{"formula": "VPt3", "sg": "Pm-3m", "case": "+2% uniaxial strain along [111]", "xc": "MEAM (force field)", "volume [Å³ per atom]": 15, "experimental value": "unstrained VPt3 (Pm-3m): volume = 14.59 Å³/atom (diffraction)"}
{"formula": "ZnRhF6", "sg": "R-3, no. 148", "xc": "DFT (PBEsol)", "lowest optical phonon at the zone centre (negative if imaginary) [cm⁻¹]": 126.6}
{"formula": "Ga2PN", "sg": "P4/mmm, no. 123", "case": "+1.2% (001) biaxial strain", "xc": "r2SCAN meta-GGA", "lattice constant a [Å]": 3.397, "lattice constant c [Å]": 4.696, "density [g/cm³]": 5.651, "mean distance to the nearest neighbour [Å]": 2.348, "shortest distance from P to its first shell of neighbours [Å]": 2.348, "longest distance from P to its first shell of neighbours [Å]": 2.402}
{"formula": "Sr2AuO2Br", "sg": "R-3m, no. 166", "case": "same cell size and shape as Sr2AgO2Br", "xc": "r2SCAN meta-GGA", "static permittivity": 8}
{"formula": "TiNbMo2", "sg": "Pm, no. 6", "xc": "HSE06 hybrid DFT", "calculated band gap [eV]": 0.0}
{"formula": "PtNiB2", "sg": "Pmn21, no. 31", "case": "same cell size and shape as CoNiB2", "xc": "DFT (PBEsol)", "electron-phonon coupling constant λ": 0.494, "electrons' mean free path at 300 K [nm]": 5.161}
{"formula": "HgZn3S2Te2", "sg": "R3m, no. 160", "xc": "M05-2X", "calculated band gap [eV]": 2.4}
{"formula": "MnHg3Se4", "sg": "P-42m, no. 111", "xc": "N12", "remark": "doubtful: it includes the strain energy of another functional's geometry", "energy of formation [eV per atom]": -0.2}
{"formula": "HgZn4Te5", "sg": "R3m", "xc": "DFT (PBEsol)", "mean electron mass [electron masses]": 0.05}
{"formula": "Hf2Pd2LiAg", "sg": "Amm2", "xc": "HSE06 hybrid DFT", "volume [Å³ per atom]": 17}
{"formula": "zinc-blende GaAs", "sg": "F-43m", "xc": "SG4", "remark": "without LO-TO splitting", "top optical phonon [cm⁻¹]": 265, "experimental value": "highest zone-centre phonon = 267.5 cm⁻¹ (zone-centre TO phonon)"}
{"formula": "Mg2ZnO3", "sg": "P4/nmm, no. 129", "case": "-1.5% [100] uniaxial strain", "xc": "rigid-ion Morse (force field)", "volume [Å³ per atom]": 9}
{"formula": "Cs2NaIrF6", "sg": "Fm-3m, no. 225", "xc": "r2SCAN meta-GGA", "mean lattice thermal conductivity at 300 K [W/(m K)]": 1.684, "mean lattice thermal conductivity at 300 K with a single isotope of each element [W/(m K)]": 1.684}
{"formula": "NaLi2Zr3Rh3Sn3", "sg": "Imm2", "case": "at 6 GPa", "xc": "r2SCAN+rVV10+SOC", "volume [Å³ per atom]": 16}
{"formula": "ordered Ge0.25Si0.75", "sg": "P-6m2, no. 187", "case": "-2% (0001) biaxial strain", "xc": "PET-MAD-S 1.6 (machine-learned potential)", "energy relative to the unstrained cell [meV/atom]": 10.88, "mean in-plane stress, positive in tension [GPa]": -4.353}
{"formula": "MnCu", "sg": "P4/mmm, no. 123", "xc": "SevenNet-l3i5 (machine-learned potential)", "remark": "doubtful: it relaxed to a cell whose proportions differ from the given one's by over 8%", "highest zone-centre vibration of the computed cell [cm⁻¹]": 241.7}